First-principles data

L12 FePd3 (Pm-3m), at 7.5 GPa / DFT-PBEsol / net magnetic moment μ 1.08 μB per atom; vs lab value: FePd3 (Pm-3m) at ambient pressure: saturation moment per atom 1.1 μB (magnetic induction)
chromous oxide (CrO) (No. 131) / OFR2 (remark: not the ground state) / net magnetic moment μ 1.61 μB per atom
L10 PdMn, -2.25% uniaxial strain along [110] / HSE12s / net magnetic moment μ 0.00 μB per atom
GaCo2Sc3 (No. 123) / HSE03 / net magnetic moment μ 0.24 μB per atom
Ti2Ba3S6 (No. 139), -0.5% biaxial strain in the (001) plane / DFT (r2SCAN) / net magnetic moment μ 0.14 μB per atom
Al2Fe3Si (No. 164) / DFT-PBEsol / net magnetic moment μ 0.15 μB per atom
CoSc6O12 (No. 148) / optB88-vdW / net magnetic moment μ 0.16 μB per atom
Co5Ni (P4/mmm), on the lattice of Rh5Ni / hybrid DFT (HSE06) (remark: doubtful: the run may have ended in a false, metastable or unconverged electronic or spin state) / net magnetic moment μ 1.79 μB per atom
SnVS2Se2 (No. 6), at 6 GPa / PBEsol+SOC / net magnetic moment μ 0.13 μB per atom
MoN2F4 (No. 2) / LDA+SOC / net magnetic moment μ 0.28 μB per atom
Fe2Pt5Pd (No. 139) / HSEsol (remark: not the ground state) / net magnetic moment μ 1.30 μB per atom
MoRb2I4Br2 (No. 139) / hybrid DFT (HSE06) / net magnetic moment μ 0.22 μB per atom
Al4CuIr2Mo (No. 99) / DFT (r2SCAN) / net magnetic moment μ 0.12 μB per atom
CrAg3Te4 (P-43m) / DFT (r2SCAN) / net magnetic moment μ 0.14 μB per atom
Au4Pt3Ni (No. 166) / DFT-PBEsol (remark: doubtful) / net magnetic moment μ 0.07 μB per atom
Fe2Sb2O7 (C2/m) / PBEsol+U (remark: not the ground state) / net magnetic moment μ 0.73 μB per atom
VSc3O4Br4 (No. 42), at 6 GPa / DD-RSH-CAM / net magnetic moment μ 0.17 μB per atom
Ni2ZnSb (No. 225), on the lattice of MgNi2Sb / DFT (r2SCAN) / net magnetic moment μ 0.00 μB per atom
L12 Pd3V, +2.25% uniaxial strain along [111] / r2SCAN+SOC (remark: not the ground state; doubtful) / net magnetic moment μ 0.34 μB per atom
Ba2OsBiO6 (R-3), -0.75% uniaxial strain along [1-100] / r2SCAN+D3(BJ) (remark: not the ground state) / net magnetic moment μ 0.30 μB per atom
RuSrTeO6 (No. 149), -1.6% uniaxial strain along [0001] / DFT (r2SCAN) / net magnetic moment μ 0.22 μB per atom
ordered MgScMo0.5W0.5O4 (No. 12), +1.5% uniaxial strain along [010] / DFT (r2SCAN) (remark: not the ground state) / net magnetic moment μ 0.00 μB per atom
L12 Pt3Co / vdW-DF / net magnetic moment μ 0.74 μB per atom; vs lab value: saturation moment per atom 0.61 μB
MoAu8 (I4/mmm) / vdW-DF-cx / net magnetic moment μ 0.31 μB per atom